Calculated properties

- HfNb2Al2 (#127), silicon dopant on an aluminum site, 1 in 12: GGA-PBEsol energy of substitution -1.54 eV
- CuMnSnSe4 (#74), neutral copper monovacancy, 28-atom cell: GGA-PBEsol average outward breathing displacement of the defect's nearest neighbours 0.014 Å, largest displacement of a host atom 0.060 Å
- Cd2HgTe3 (Pmn21), (010) surface, 13.8 Å film: mBEEF EA 4.31 eV
- (110) Mg4Ag5Zn surface (#123), 9.2 Å film: r²SCAN computed energy band gap 0.00 eV
- Cs4SSe (#166), chlorine dopant on a sulfur site, 1 in 4: MS-B86bl (remark: doubtful: it includes the strain energy of another functional's geometry) energy of substitution 0.08 eV
- InGa5P6 (Pmm2), neutral P-on-Ga antisite (site 3 of 3), 24-atom cell: r²SCAN average outward breathing displacement of the defect's nearest neighbours 0.040 Å, largest displacement of a host atom 0.064 Å
- Au8Cu4Bi (#12), nickel dopant on a gold site (14-fold site), 1 in 16: r²SCAN energy of substitution 0.48 eV
- Nb5B2P (#140), selenium dopant on a phosphorus site, 25% Se: r²SCAN+SOC density of states within about 0.4 eV of the Fermi energy 0.285 states/eV per atom
- ZrTa5Al2C4 (#164), vanadium dopant on a tantalum site (site 3 of 3), 1 in 20: r²SCAN+SOC (remark: doubtful: it includes the strain energy of another functional's geometry) energy of substitution 0.66 eV
- Ni2CuAuTe8 (C2/m): LDA density of states within about 0.4 eV of the Fermi energy 0.551 states/eV per atom
- chalcopyrite MgSiP2 (I-42d), Rh substituting for Mg, 1 in 16: r²SCAN+D3(BJ) net magnetic moment of the simulation cell (spin only) 1 Bohr magnetons, maximum spin magnetic moment on a single atom 0.402 Bohr magnetons
- Sn2Si3C2Ge3 (#5), iron dopant on a tin site, 1 in 6: M05-2X (remark: doubtful) computed max. energy gap near EF 1.730 eV, computed occupied-unoccupied gap 1.730 eV
- MgCd3PdPtCu6 (#160): BEEF-vdW density of states within about 0.4 eV of the Fermi energy 0.299 states/eV per atom
- Zr5Te6 (P-3m1), Mg substituting for Zr (site 1 of 4), 1 in 15: HSE density of states within about 0.4 eV of the Fermi energy 0.475 states/eV per atom
- Mn2Au3Al (#99), cadmium dopant on a gold site (next to 4 Al, 1 Au and 5 Mn), 1 in 12: HSE density of states within about 0.4 eV of the Fermi energy 0.224 states/eV per atom, spin polarisation in the vicinity of the Fermi level 8.50 %, net magnetic moment of the simulation cell (spin only) 35.98 Bohr magnetons, maximum spin magnetic moment on a single atom 4.454 Bohr magnetons
- Ba3SnO (#74), phosphorus dopant on an oxygen site, 25% P: HSE computed max. energy gap near EF 0.235 eV, computed occupied-unoccupied gap 0.000 eV
- Ru2Pt3 (#166), silver dopant on a platinum site (next to 12 Pt), 1 in 21: HSE (remark: doubtful: it includes the strain energy of another functional's geometry) energy of substitution 0.29 eV
- K2VCl3F (#71): GGA-PBEsol (remark: not the ground state) average volume per atom 22.6 Å3/atom
- (10-10) CsIBr2 surface (#166), 3.7 Å film: HSE (remark: doubtful: the cells may differ in a second way, such as a distortion that only some of them made, so their differences needn't come from the stated change) average distance from each atom to its closest neighbor 2.899 Å, minimum interatomic distance 2.642 Å
- NbW2MoS8 (Imm2), Bi substituting for W, 1 in 4: rVV10 energy of substitution 5.16 eV
- Ga3B4P7 (#119), aluminum dopant on a boron site (site 1 of 2), 25% Al: HISS computed max. energy gap near EF 1.411 eV, computed occupied-unoccupied gap 1.411 eV
- ScMnGe (#129): GGA-PBEsol computed energy band gap 0.00 eV
- (010) OII-HfO2 surface, 8.2 Å film: r²SCAN computed minimum direct energy gap 4.530 eV; vs measured: bulk HfO2 (monoclinic, P21/c): smallest direct gap = 5.61 eV (powder, 300 K, diffuse reflectance)
- CsY2Br7 (#65): GGA-PBEsol polycrystalline shear modulus in the Voigt-Reuss-Hill approximation 13.53 GPa, Hill Young's modulus EH 35.03 GPa, Poisson's ratio νH in the Hill approximation 0.295, vL (polycrystal) 3.359 km/s, S-wave velocity of the polycrystalline material 1.811 km/s, Debye temperature from elastic wave velocities 184.0 K
- BaNiGe (#64): GGA-PBEsol E_f -0.51 eV/atom
- ZrTiSe2S2 (#10): rev-vdW-DF2 computed energy band gap 0.00 eV
- Sr2CeO4 (#55): HISS+SOC computed minimum direct energy gap 4.962 eV
- InAl5As2Sb4 (#156), silicon dopant on an aluminum site (site 3 of 5), 1 in 20: r²SCAN lattice parameter a 4.308 Å, c-axis length 20.98 Å, avg. dopant–NN distance (4 neighbors) 2.527 Å, volume change per atom 0.062 %
- Sc2ZnGa (Fm-3m): HSE computed energy band gap 0.00 eV
- V2GaC (P63/mmc), F substituting for C, 1 in 8: r²SCAN energy of substitution 0.55 eV
- Co3Ni2O8 (#12): r²SCAN density of states within about 0.4 eV of the Fermi energy 0.424 states/eV per atom, spin polarisation in the vicinity of the Fermi level 14.01 %, maximum spin magnetic moment on a single atom 1.434 Bohr magnetons
- Ba2VO4 (I4/mmm), (001) surface, 6.6 Å film: vdW-DF-cx work function 1.72 eV